Compound & Symmetry & System & Method & Remark & Atomic volume [Å³/atom] & experimental value \\
\hline
Sn6TeSe & Pmm2 & -1.6% biaxial strain in the (010) plane & GGA-PBEsol & - & 26.9 & - \\
CsK₂TlCl₄ & P2/m & +1% biaxial strain in the (010) plane & r²SCAN & - & 34.7 & - \\
C₅N₄ & R3c & - & r2SCAN+D3(BJ) & - & 13.8 & - \\
Kr & Fm3̄m & - & LDA & - & 37.7 & - \\
ordered Mg₀.₂₅Cd₀.₅Hg₀.₂₅Te & P3m1 & P3m1 order with 20% unlike pairs & r²SCAN & - & 35.0 & - \\
K₂LaRuO₆ & Fm3̄m & - & r²SCAN & - & 15.3 & - \\
LaInZnTeSe₂ & Pm & - & PET-OMAD-S (machine-learned potential) & - & 30.1 & - \\
BiNi₂F₉ & P321 & - & GGA-PBEsol & - & 13.0 & - \\
Cr₃Rh₇ & C2/m & - & SevenNet-0 (machine-learned potential) & not the ground state & 13.6 & - \\
ordered Ba₀.₂₅Sr₀.₅Ca₀.₂₅S & Cmmm & -1% biaxial strain in the (001) plane & MS0 & - & 27.6 & - \\
Mg4SSe2Te & Ama2 & - & HSE06 & - & 27.0 & - \\
ordered Mg₀.₂Hg₀.₈Se₀.₄Te₀.₆ & C2/m & - & SevenNet-0 (machine-learned potential) & - & 27.0 & - \\
Y₃ScO₆ & R3̄ & +4.5% uniaxial strain along [0001] & GGA-PBEsol & - & 14.1 & - \\
FeTi2Ga2 & P4/mbm & - & PET-OMat-S (machine-learned potential) & - & 15.0 & - \\
L21 Ni₂CuSn & - & - & LDA & - & 12.4 & volume = 13.05 Å³/atom (diffraction) \\
CrVF₆ & R3̄ & - & GAM & - & 12.8 & - \\